Mo$_2$GaC MAX phase (P6$_3$/mmc), +2% biaxial strain in the (0001) plane, other dimensions held | TASK | calculated band gap 0.00 eV [experiment: unstrained Mo2GaC (P63/mmc): band gap = 0 eV (a metal, no gap)]
HfNbNi (Ima2) | DFT-PBEsol | calculated band gap 0.00 eV
Rb$_3$AuI$_4$ (Cmmm) | DFT-HSE06 | calculated band gap 3.44 eV
MoN (P6$_3$/mmc), +1.2% biaxial strain in the (11-20) plane | DFT-PBEsol | calculated band gap 0.00 eV [experiment: unstrained MoN (hexagonal, ordered, P63mc): band gap = 0 eV (a metal, no gap)]
KNaIn2Br4 (P2/m) | DFT-HSE06 | calculated band gap 3.21 eV
SnPtSe$_4$ (Imma) | HSE12 | calculated band gap 1.31 eV
Li$_4$AgAu$_3$S$_4$ (C2/m) | DFT-HSE06 | calculated band gap 2.17 eV
B1 AlN, at 5 GPa | DFT-HSE06 | calculated band gap 6.31 eV [experiment: AlN (wurtzite, P63mc) at ambient pressure: band gap = 6.2 eV (300 K, direct)]
Pb4SnS3Se2 (Imm2) | evGW@r2SCAN | calculated band gap 0.30 eV
ZnGeO3 (Amm2) | r2SCANh | calculated band gap 2.99 eV
BaMoRuAs$_2$ (I$\bar{4}$m2) | DFT-HSE06 | calculated band gap 0.00 eV
ScSeH (P$\bar{6}$m2) | mTASK | calculated band gap 1.91 eV
BaSrGa4O8 (P-31m), on the lattice of BaSrAl4O8 | DFT-PBEsol | calculated band gap 3.07 eV
Mo$_6$SnPt (Pm$\bar{3}$) | HSE12s | calculated band gap 0.00 eV
Cu$_2$CdSiS$_2$Se$_2$ (Fmm2), at 0.5 GPa | DFT-r2SCAN | calculated band gap 1.13 eV
BaPbWO6 (P312), at 2 GPa | DFT (LDA) | calculated band gap 1.43 eV
GaVO$_4$ (F$\bar{4}$3m) | DFT-HSE06 | calculated band gap 5.30 eV
Hg$_2$Zn$_3$Se$_4$Te (R3m), -0.5% biaxial strain in the (0001) plane | DFT-r2SCAN | calculated band gap 0.16 eV
Ga$_2$BN$_2$P (Imm2), -1% uniaxial strain along [001] | GLLB-SC | calculated band gap 2.14 eV
CsKSe (F$\bar{4}$3m) | DFT-PBEsol | calculated band gap 1.85 eV
Ca4PtPd (C2/m) | DFT-HSE06 | calculated band gap 0.00 eV
Rb$_2$Na$_2$MgZn$_3$As$_4$ (Fmm2), at 4.5 GPa | DFT-HSE06 | calculated band gap 1.21 eV
Al$_4$PAs$_2$Sb (I$\bar{4}$), on the lattice of Ga4PAs2Sb | r2SCANh | calculated band gap 1.84 eV
BeCd$_3$Se$_2$Te$_2$ (Cmm2) | DFT-HSE06 | calculated band gap 1.76 eV